Simulation summary

LDA predicts that YHBrI [P6₃mc, #186] (remark: doubtful: it includes the strain energy of another functional's geometry) has a heat of formation of -1.70 eV per atom. PBEsol gives a neutral Sc vacancy (V_{Sc}) (next to 2 C and 1 N) in Sc₄CN [C2/m, #12] (36-atom cell) a DOS near EF (about ±0.4 eV) of 0.747 states/eV per atom. HSE06 gives V₃PtN [C2/m, #12] a DOS near EF (about ±0.2 eV) of 0.543 states/eV per atom. r2SCAN gives U2PN2 [I4/mmm] a DOS near EF (about ±0.4 eV) of 0.829 states/eV per atom, a degree of spin polarisation around EF of 98.12 % and a largest local magnetic moment (spin contribution) of 1.275 μ_B. In experiments on U2PN2 (P-3m1), the ordered moment is 1.7 μB (for U, 4 K, neutron diffraction).